{"compound": "HfSSe", "space_group": "P3m1", "system": "sheet, 2 layers", "method": "LDA", "calculated band gap [eV]": 0.56}
{"compound": "ordered NiAs0.5Sb0.5(11-20) slab", "space_group": "P-6m2", "system": "7.5 Å thick film", "method": "r²SCAN", "work function [eV]": 4.87}
{"compound": "YSc2N3(110) slab", "space_group": "I4/mmm", "system": "4.6 Å thick film", "method": "HSE06", "calculated band gap [eV]": 1.41}
{"compound": "ordered CdS0.5Se0.5", "space_group": "P3m1", "system": "neutral vacant Se site (Vac_Se), simulation box of 36 atoms", "method": "HSE06", "calculated widest gap near the Fermi level [eV]": 2.400, "calculated gap between filled and empty levels [eV]": 2.400}
{"compound": "monoclinic GeP", "system": "sheet, 1-layer slab", "method": "rev-vdW-DF2", "calculated band gap [eV]": 1.60, "expt.": "bulk GeP (C2/m): band gap = 0.9 eV"}
{"compound": "InAlPAs(11-20) slab", "space_group": "R3m", "system": "6.1 Å thick film", "method": "PBE", "electron affinity [eV]": 4.72}
{"compound": "tetragonal WSi2", "system": "at a (001) biaxial strain of -1.2%", "method": "PBEsol", "density of states within about 0.4 eV of the Fermi level [states/eV per atom]": 0.134}
{"compound": "fluorite-type CoSi2(111) slab", "space_group": "Fm-3m", "system": "12.3 Å thick film", "method": "PBE", "work function [eV]": 5.01, "expt.": "CoSi2 (Fm-3m): work function = 4.55 eV (polycrystal)"}
{"compound": "ordered Zn0.25Cd0.75O", "space_group": "P-43m", "system": "neutral vacant Zn site (Vac_Zn), simulation box of 32 atoms", "method": "r²SCAN", "remark": "doubtful: the moment doesn't fit the electron count, so bands are partly filled on this k-mesh", "net spin moment of the cell [μB]": 1.774, "largest spin moment on one atom [μB]": 0.201}
{"compound": "PbSi2N4", "space_group": "R3m", "method": "PET-MAD-S 1.6 (machine-learned potential)", "volume [Å³ per atom]": 10.9}
{"compound": "Ge2Sc2S5", "space_group": "P-3m1", "system": "sheet, 2L", "method": "HSE06", "electron affinity [eV]": 4.81}
{"compound": "CaAl2PbSi", "space_group": "P3m1", "system": "(11-20) surface, 6.5 Å film", "method": "revPBE", "electron affinity [eV]": 3.49}
{"compound": "α-ZrSi", "space_group": "Pnma", "system": "substitutional W impurity at the Zr site (W_Zr), 12.5% W doping", "method": "PBEsol", "lattice constant a [Å]": 6.837, "lattice constant b [Å]": 3.758, "lattice constant c [Å]": 5.221, "mean distance from the doped site to its 7 nearest neighbours [Å]": 2.690, "change in volume per atom [%]": -2.946}
{"compound": "TiHfCN(11-20) slab", "space_group": "R3m", "system": "4.7 Å thick film", "method": "PET-OMat-S (machine-learned potential)", "surface energy [J/m²]": 3.16}
{"compound": "CdHgZn3S5", "space_group": "R3m", "method": "PBEsol", "formation energy [eV per atom]": -0.62}
{"compound": "Li3Ag", "space_group": "Fm-3m", "system": "neutral Ag-on-Li antisite defect (Ag_Li) (next to 8 Li), simulation box of 32 atoms", "method": "r²SCAN", "mean outward shift of the defect site's first shell of neighbours [Å]": -0.053, "largest shift of a host atom [Å]": 0.053}
{"compound": "cubic spinel ZnIn2O4", "method": "PBE+D3(BJ)", "volume [Å³ per atom]": 13.1}
{"compound": "InGa2Sb3", "space_group": "I-4m2", "system": "(100) surface, 8.8 Å film", "method": "r²SCAN", "mean distance to the nearest neighbour [Å]": 2.684, "distance between the film's outermost nuclei [Å]": 7.316, "shortest distance between two atoms [Å]": 2.632}
{"compound": "zincblende GaN(110) slab", "space_group": "F-43m", "system": "9.5 Å thick film", "method": "MS2", "remark": "doubtful: it includes the strain energy of another functional's geometry", "surface energy [J/m²]": 2.08}
{"compound": "chalcopyrite ZnGeAs2", "space_group": "I-42d", "system": "substitutional Al impurity at the Zn site (Al_Zn), substituted fraction x = 1/8", "method": "optB88-vdW", "calculated gap between filled and empty levels [eV]": 0.000}
{"compound": "In2AlP2As(11-20) slab", "space_group": "P3m1", "system": "10.4 Å thick film", "method": "HSE06@PBE", "calculated smallest direct gap [eV]": 1.878}
{"compound": "Ge3C(11-20) slab", "space_group": "P63mc", "system": "7.3 Å thick film", "method": "PBE", "surface energy [J/m²]": 0.54}
{"compound": "ThRh2Si2(100) slab", "space_group": "I4/mmm", "system": "6.1 Å thick film", "method": "PBEsol", "work function [eV]": 4.13}
{"compound": "Nb6BiSb", "space_group": "Pm-3", "system": "neutral Nb-on-Sb antisite defect (Nb_Sb), simulation box of 32 atoms", "method": "r²SCAN", "mean outward shift of the defect site's first shell of neighbours [Å]": -0.017, "largest shift of a host atom [Å]": 0.021}
{"compound": "anatase-type ZrO2", "space_group": "I41/amd", "system": "(110) surface, 4.2 Å film", "method": "MACE-MPA-0 (machine-learned potential)", "surface energy [J/m²]": 1.56, "expt.": "ZrO2 (monoclinic, P21/c): mean surface energy = 1.9 J/m² (surface enthalpy, derived from experimental data)"}
{"compound": "rocksalt TaC", "method": "optB88-vdW", "calculated band gap [eV]": 0.00}
{"compound": "InGaSeTe", "space_group": "P3m1", "method": "LDA", "volume [Å³ per atom]": 28.1}
{"compound": "HfCoNiSi2", "space_group": "I-4m2", "method": "WC", "density of states within about 0.2 eV of the Fermi level [states/eV per atom]": 0.755, "spin polarisation near the Fermi level [%]": 3.16, "largest spin moment on one atom [μB]": 0.197}
{"compound": "wurtzite ZnS", "space_group": "P63mc", "system": "substitutional Cl impurity at the S site (Cl_S), substituted fraction x = 1/18", "method": "revPBE", "substitution energy [eV]": 1.68}
{"compound": "ZnO", "system": "(110) film, thickness ~9 Å, Fe replacing the outermost Zn atoms", "method": "LDA", "density of states within about 0.2 eV of the Fermi level [states/eV per atom]": 0.427, "spin polarisation near the Fermi level [%]": -96.14, "largest spin moment on one atom [μB]": 3.659}
{"compound": "ZrMoIr2Si2", "space_group": "Pmc21", "method": "PBEsol", "remark": "without LO-TO splitting", "highest zone-center phonon [cm⁻¹]": 453}
{"compound": "GeSb2Te4", "space_group": "R3m", "system": "sheet, 2L", "method": "r²SCAN+rVV10", "remark": "doubtful: the gap is so narrow that the bands may be crossed or inverted", "calculated smallest direct gap [eV]": 0.058}